Computed values

compound	space group	system	method	remark	result	experiment
intermetallic MgLiBi	F-43m, #216	-	DFT (PBEsol)	doubtful	average band velocity magnitude at E<sub>F</sub> 6.552 10⁵ m/s	-
simple cubic Sb	-	-	DFT (PBEsol)	-	average band velocity magnitude at E<sub>F</sub> 16.20 10⁵ m/s	-
HgGaTe2	R-3m	on the lattice of InGaTe2	RPBE	-	average band velocity magnitude at E<sub>F</sub> 11.10 10⁵ m/s	-
L12 LaPb3	Pm-3m	-	DFT (r2SCAN)	doubtful	average band velocity magnitude at E<sub>F</sub> 5.388 10⁵ m/s	-
L21 Co<sub>2</sub>FeAl	-	-	DFT (PBE)	-	average band velocity magnitude at E<sub>F</sub> 6.185 10⁵ m/s; maximum local spin moment 2.643 μ_B	CoFe0.5Al0.5 (Pm-3m): ordered moment 2.68 μB (film, 10 nm, for Fe, 300 K, XMCD sum rules)
MnFeSe2	P-3m1	-1.6% uniaxial strain along [0001]	DFT (PBE)	-	average band velocity magnitude at E<sub>F</sub> 3.020 10⁵ m/s; maximum local spin moment 3.680 μ_B; elastic strain energy 1.522 meV/atom; stress along the uniaxial loading direction (positive for tension) -1.761 GPa	-
Zr2PtCu	P4/mmm	-	DFT (PBE)	doubtful	average band velocity magnitude at E<sub>F</sub> 3.104 10⁵ m/s	-
intermetallic Ag<sub>2</sub>InSn	P-6m2, #187	-1.5% uniaxial strain along [0001]	DFT (PBE)	doubtful	average band velocity magnitude at E<sub>F</sub> 9.342 10⁵ m/s	-
YCl	R-3m	-	DFT (LDA)	-	average band velocity magnitude at E<sub>F</sub> 0.957 10⁵ m/s	-
intermetallic Ag<sub>3</sub>Au	P4/mmm, #123	-	DFT (r2SCAN)	doubtful	average band velocity magnitude at E<sub>F</sub> 12.13 10⁵ m/s	-
B2 CdAu	Pm-3m	-	DFT (PBE)	doubtful	average band velocity magnitude at E<sub>F</sub> 15.14 10⁵ m/s	-
AuCu3-type ScIn<sub>3</sub>	-	-3.6% uniaxial strain along [111]	DFT (r2SCAN)	doubtful	average band velocity magnitude at E<sub>F</sub> 6.027 10⁵ m/s; elastic strain energy 8.465 meV/atom	-
InSe	P63/mmc	on the lattice of InTe	DFT (r2SCAN)	doubtful	average band velocity magnitude at E<sub>F</sub> 5.020 10⁵ m/s	-
AlB2-type CaSi2	P6/mmm	-	DFT (PBE)	doubtful	average band velocity magnitude at E<sub>F</sub> 6.756 10⁵ m/s	-
B11 TiAg	P4/nmm	-	WC	doubtful	average band velocity magnitude at E<sub>F</sub> 2.555 10⁵ m/s	-
zirconium nitride ZrN	P6<sub>3</sub>/mmc, #194	started as P63/mmc	DFT (PBE)	doubtful	average band velocity magnitude at E<sub>F</sub> 4.671 10⁵ m/s	-
intermetallic Cd<sub>2</sub>Bi	P6/mmm, #191	on the lattice of In2Bi	DFT (LDA)	doubtful	average band velocity magnitude at E<sub>F</sub> 8.249 10⁵ m/s	-
lithium copper fluoride LiCuF<sub>2</sub>	P4/mmm, #123	-	DFT (PBE)	-	average band velocity magnitude at E<sub>F</sub> 2.025 10⁵ m/s	-
intermetallic CeSn<sub>3</sub>	Pm-3m, #221	-	WC	doubtful	average band velocity magnitude at E<sub>F</sub> 2.929 10⁵ m/s	-
WC-type VN	-	-	DFT (LDA)	-	average band velocity magnitude at E<sub>F</sub> 2.593 10⁵ m/s	-
tin bismuth bromide SnBiBr	P3m1, #156	-	PBE+D3(BJ)	-	average band velocity magnitude at E<sub>F</sub> 3.747 10⁵ m/s	-
GaAlNAs	P3m1, #156	-	DFT (PBE)	doubtful	average band velocity magnitude at E<sub>F</sub> 3.788 10⁵ m/s	-
intermetallic NiCu	P-6m2, #187	-	DFT (PBE)	-	average band velocity magnitude at E<sub>F</sub> 3.270 10⁵ m/s; total energy with respect to the CuPt structure type 13.24 meV/atom	-
MoNb	P4/mmm	on the lattice of MoNi	DFT (PBE)	-	average band velocity magnitude at E<sub>F</sub> 4.778 10⁵ m/s; direction-averaged ω<sub>p</sub> 10.42 eV; unscreened plasma energy in the basal plane 10.25 eV; bare c-axis plasma frequency ω<sub>p</sub>,c 10.74 eV; ⟨ρλ⟩ (orientational average) 3.262 10⁻¹⁶ Ω m²; product of resistivity and electron mean free path in the ab plane 3.360 10⁻¹⁶ Ω m²	-